DFT results

Q: What does r²SCAN give for Mg2MoN3 (space group Cmcm)?
A: The E$_{form}$ is -0.89 eV per atom.

Task: estimate the r²SCAN result for rhombohedral Fe-Co-Rh compound Fe$_{3}$Co$_{2}$Rh$_{3}$ (space group R$\bar{3}$m, rhombohedral).
Answer: volume 12.8 A^3/atom

Q: What does Boltzmann equation in r2SCAN give for trigonal CaMg$_{2}$N$_{2}$ (calcium magnesium nitride) (space group P$\bar{3}$m1, trigonal) (temperature: 300)?
A: The avg. lattice thermal conductivity (LTC) at 300 K with the r2SCAN meta-GGA is 15.6 W/m-K, the worst-direction phonon thermal conductivity k$_{ph}$ at 300 K (Boltzmann transport, r2SCAN) is 13.25 W/m-K, the anisotropy factor κ$_{lat}$(max)/κ$_{lat}$(min) at T = 300 K from the BTE with the r2SCAN meta-GGA is 1.26, the r2SCAN BTE mode-averaged phonon linewidth normalized by frequency at 300 K is 1.57 % and the coherence fraction κ$_{C}$/(κ$_{P}$ + κ$_{C}$) at 300 K from r2SCAN BTE calculations is 2.00 %.

Q: What does r2SCAN+rVV10 give for a monoclinic LiIn$_{3}$GaP$_{3}$TeS(001) slab (space group P2, monoclinic) (remark: may be polar)?
A: The surface energy per unit area is 0.93 J m⁻².

Task: estimate the r2SCAN+rVV10 result for the (311) facet of orthorhombic CdZnSb$_{4}$ (cadmium zinc antimonide) (space group F222, orthorhombic).
Answer: surface energy per unit area 0.49 J m⁻²

Q: What does r2SCAN+rVV10 give for Zn2InPSe2 (space group P3m1)?
A: The net magnetization is 0.00 μB/atom.

Task: estimate the HSE06 with spin-orbit coupling result for Cd3ZnGe2Si2As8 (space group P-4) (donors: 10, acceptors: 10, bias: 0.3).
Answer: computed E$_{g}$^dir − E$_{g}$ 0.00 eV and DOS effective mass of electrons in the n region 0.22 m₀

Q: What does r²SCAN give for trigonal K$_{3}$Sr$_{2}$P (potassium strontium phosphide) (space group P$\bar{3}$m1, trigonal)?
A: The ρ is 1.58 g cm⁻³, the energy above the convex hull of competing phases is 29 meV per atom, the cohesive energy is 2.09 eV per atom and the total density of states (TDOS) at E$_{F}$ is 0.51 per eV per atom.

Q: What does r2SCAN+U give for K2NiO2 (space group Pa-3) (remark: the magnetic order is undecided)?
A: The maximum atomic magnetic moment μ$_{max}$ is 1.32 Bohr magnetons, the saturation magnetization is 0.20 T and the energy by which FM order is favored over the best competing order is 1 meV per magnetic atom.

Q: What does HSE give for tetragonal GeSi$_{4}$C$_{5}$ (space group I$\bar{4}$m2, tetragonal)?
A: The computed E$_{gap}$ is 2.23 eV.

Q: What does r²SCAN give for tetragonal Mo$_{3}$Si (molybdenum silicide) (space group I$\bar{4}$2m, tetragonal)?
A: The net magnetization is 0.00 μB/atom.

Task: estimate the vdW-DF-cx result for CuSe2 (space group Pnnm).
Answer: E$_{form}$ -0.10 eV per atom
Experimentally, it has a formation enthalpy of -43.1 kJ/mol, or -0.1489 eV/atom (powder, 298.15 K, calorimetry).

Task: estimate the r2SCAN+rVV10 result for tetragonal Rb$_{2}$ZrAs$_{2}$ (rubidium zirconium arsenide) (space group P4$_{2}$/mcm, tetragonal) (remark: without LO-TO splitting).
Answer: highest phonon wavenumber at q = 0 (without LO–TO splitting) 293 1/cm

Task: estimate the r2SCAN+U result for ilmenite-type CuVO$_{3}$ (space group R$\bar{3}$, rhombohedral).
Answer: ρ 5.47 g cm⁻³ and energy above the convex hull of competing phases 16 meV per atom

Q: What does r²SCAN give for Y2AgSi3 (space group P-6m2)?
A: The elastic shear modulus is 40 GPa and the Young's modulus E is 106 GPa.

Q: What does GGA-PBEsol give for cubic In$_{8}$GeO$_{8}$ (space group Fm$\bar{3}$m, cubic)?
A: The volume is 17.0 A^3/atom.